GGA-PBEsol predicts that molybdenum diarsenide (Cmc2_1, #36) (biaxially strained by -2% in the (001) plane) has an atomic volume of 16.3 Å³ per atom. In experiments on unstrained MoAs2 (C2), the volume is 16.77 Å³/atom (diffraction).

GGA-PBEsol gives WPSe5 (C2/c, #15) an atomic volume of 23.9 Å³ per atom.

r²SCAN gives RuCo2Pt4Ni (P2/m, #10) a D(E) averaged from about 0.2 eV below to about 0.2 eV above E_F of 0.858 states/eV per atom, a spin polarization near the Fermi level of -32.17 % and a maximum local spin moment of 2.169 μB.

PET-OMat-S (machine-learned potential) gives Ba4PtLi (C2/m, #12) (remark: without LO-TO splitting) an ω_max(Γ) of 244 cm⁻¹.

HISS predicts that PuRhIn (P-62m, #189) (remark: not the ground state) has a net magnetic moment μ of 1.78 μB/atom.

HSE12 gives Ti2TaMoC3 (P1) a D(E) averaged from about 0.4 eV below to about 0.4 eV above E_F of 0.256 states/eV per atom.

r²SCAN predicts that Sc2ZnSb4 (P-4m2, #115) (biaxially strained by +0.8% in the (001) plane) has an average in-plane normal stress (+ tensile, − compressive) of 0.873 GPa.

RPA@r2SCAN gives Ta2SiGe3 (C2, #5) a formation energy of -0.24 eV atom⁻¹.